DFT results

Formula; Symmetry; Case; lab value; Theory; Remark; Result
Fe3GaB; Pm-3m, cubic; -; -; DFT (r2SCAN); -; "near-Fermi-level density of states (DOS, window half-width ≈ 0.2 eV) 0.807 states/eV per atom; spin polarization around the Fermi energy -53.24 %; maximum site-projected spin moment 2.182 μB"
MgTiO3; R3m; -; MgTiO3 (R-3): bulk modulus 161 GPa (single crystal, high-pressure single-crystal X-ray diffraction); rigid-ion Morse (force field); doubtful: the cell is unstable against strain in DFT; compression modulus 140 GPa
BiOBr; Pnma; -; -; DFT (r2SCAN); -; static dielectric constant 25.1
Rb5PCl2; P4/mmm, tetragonal; -; -; PET-MAD-S 1.6+D3(BJ) (machine-learned potential); -; mean atomic volume 44.6 A^3/atom
Pb2ZrTaO6; P4/mmm; -; -; DFT (PBEsol); -; near-Fermi-level density of states (DOS, window half-width ≈ 0.2 eV) 0.435 states/eV per atom
β′-AuZn; -; (001) in-plane biaxial strain of -2%; -; AM05; -; "near-Fermi-level density of states (DOS, window half-width ≈ 0.2 eV) 0.228 states/eV per atom; average Fermi velocity 14.88 10⁵ m/s; strain energy 0.880 meV per atom; direction-averaged in-plane stress σ_ip (positive for tension) -0.971 GPa"
MnVN2; R-3m, rhombohedral; -; -; DFT (PBE); -; "near-Fermi-level density of states (DOS, window half-width ≈ 0.2 eV) 0.703 states/eV per atom; average Fermi velocity 3.527 10⁵ m/s; spin polarization around the Fermi energy 9.74 %; maximum site-projected spin moment 2.637 μB"
GeSiO4; Cmmm, orthorhombic; under uniaxial strain of +1.5% in the [100] direction; -; DFT (PBE); -; mean atomic volume 9.0 A^3/atom